DFT results

When Rb3TiCl6 [#15] is calculated with r2SCAN+U+rVV10 shifted to the HSE06 gap, the static index of refraction (electronic only) is 1.69, the high-frequency dielectric constant is 2.87, the refractive index at a wavelength of 589 nm is 1.72, the Δn(λ → ∞) is 0.014, the birefringence at 589 nm is 0.016 and the Abbe value is 32.
We ran r²SCAN on FeNi2Au [#139] and found that its average Fe Bader charge is 0.67 e, its average Ni Bader charge is 0.03 e and its average Au Bader charge is -0.74 e.
We ran r2SCAN+rVV10 shifted to the HSE06 gap on barium disulfide (BaS2) [#71] and found that its calculated absorption onset relative to the band gap is 0.51 eV, its absorption threshold for vertical transitions at α = 10 μm⁻¹ is 5.11 eV, its direct absorption coefficient at 589 nm is 0.00 per μm and its theoretical maximum power conversion efficiency of a 0.5 μm thick solar cell from direct absorption is 8.3 %.
When Cr2Rh8Pt [#12] is calculated with r²SCAN, the first-neighbor distance r(Cr–Rh) is 2.63 Å, the nearest-neighbour spacing d(Rh–Rh) is 2.64 Å and the first-neighbor distance r(Rh–Pt) is 2.70 Å.
We ran r²SCAN on MgAu4Zn2In [#166] and found that its calculated E_g (with SOC) is 0.00 eV.
When cubic perovskite cesium lead tribromide is calculated with r2SCAN+rVV10, the dE_g/dP is -190 meV/GPa, the calculated ∂E_g/∂(ln V) is 4.38 eV, the calculated slope of the minimum direct gap vs. ln(V/V_0) is 4.38 eV and the bulk modulus under hydrostatic loading is 23.0 GPa. When CsPbBr3 (orthorhombic perovskite, Pnma) is measured, the bulk modulus is 17.5 GPa (300 K, high-pressure synchrotron powder XRD).
We ran r²SCAN on Ca3Zn2Sn7 [P2/m] and found that its ε_1 at 633 nm is -9.1 and its imaginary dielectric function ε_2(633 nm) is 20.
We ran r²SCAN on Sr2MgZn3In4 [#115] and found that its imaginary part of the interband dielectric function at 3 eV is 14 and its imaginary part of the interband dielectric function at 5 eV is 3.9.
When Na3SiH7 [#12] is calculated with r²SCAN, the formation enthalpy is -0.1 eV atom⁻¹.
When K2RhN2 [#164] is calculated with r²SCAN, the optical reflectivity R at 450 nm is 49 %, the optical reflectivity R at 550 nm is 47 %, the optical reflectivity R at 633 nm is 47 % and the optical reflectivity R at 650 nm is 47 %.
When PbSnCl6 [#148] is calculated with r2SCAN+rVV10, the effective mass of electrons in the (001) plane is 1.8 m₀ and the electron effective mass m_e* along the c direction is 1.4 m₀.
When Ti2Pd3Ag [#123] is calculated with r²SCAN, the formation enthalpy is -0.4 eV atom⁻¹.